| Formula | Symmetry | System | Method | Volume per atom [Å³ per atom] | lab value |
|---|---|---|---|---|---|
| NaBrF | I4/mmm | - | SevenNet-0 (machine-learned potential) | 20.3 | - |
| Nb₂PtTe₆ | C2/m | - | r2SCAN+D3(BJ) | 26.4 | - |
| TaAl₂C₂ | Immm | at 1.5 gigapascals | r2SCAN+SOC | 11.8 | - |
| GaZr₂B | R3̄m | +0.5% biaxial strain parallel to (112̄0) | r²SCAN | 17.8 | - |
| W2C | P-31m | - | PET-OMAD-S (machine-learned potential) | 12.4 | - |
| CsCaClBr2 | Cmcm | - | r²SCAN | 34.8 | - |
| Pt₃SnS₃Se₅ | Pm | +2% biaxial strain parallel to (001) | rev-vdW-DF2 | 21.2 | - |
| Ni₃Nb | P2₁/m | - | PBEsol | 11.9 | Ni3Nb (Pmmn): volume = 12.44 Å³/atom (diffraction) |
| Ag10Au2In3Sn | Pmmm | - | r²SCAN | 18.5 | - |
| Ni2Ge2TeSe | P21 | - | r²SCAN | 17.5 | - |
| Hf2O | P-3m1 | - | HSE06 | 15.1 | - |
| Ti₂ZrPb₃O₉ | P4/mmm | at 1.5 gigapascals | SevenNet-0 (machine-learned potential) | 13.3 | - |
| Na2CoNiO4 | C2/m | - | PBEsol | 9.5 | - |
| AgScBaTe₃ | Cmcm | - | PBEsol | 29.3 | - |
| cubic CsPbBr3 | Pm-3m | - | r²SCAN | 41.8 | volume = 40.45 Å³/atom (diffraction) |
| PtRu₆Rh | P6̄m2 | - | PET-OMat-S (machine-learned potential) | 14.0 | - |
| Cs4Tl4Te4SeS | P-1 | -0.75% biaxial strain in the (001) plane | PBEsol | 40.8 | - |
| FeRb₂F₅ | P4/mmm | -1.5% uniaxial strain parallel to [001] | PBEsol | 18.8 | unstrained FeRb2F5 (Pnma): volume = 16.48 Å³/atom (diffraction) |
| Bi₂CaHg₂Na₂ | R3̄m | -2% biaxial strain parallel to (0001) | PBEsol | 28.7 | - |
| Fe₂MnSiGe | P2/m | - | PET-OMat-S (machine-learned potential) | 12.8 | - |
| TiSi | Cmmm | - | SG4 | 14.1 | - |
| Rn | Im-3m | at 6 GPa | HSE06+D3 | 43.4 | - |
| Sr₂CaPBi | P4/mmm | - | PBEsol | 34.9 | - |
| CoRuMoNb | F4̄3m | +2.4% uniaxial strain parallel to [111] | PBEsol | 14.1 | - |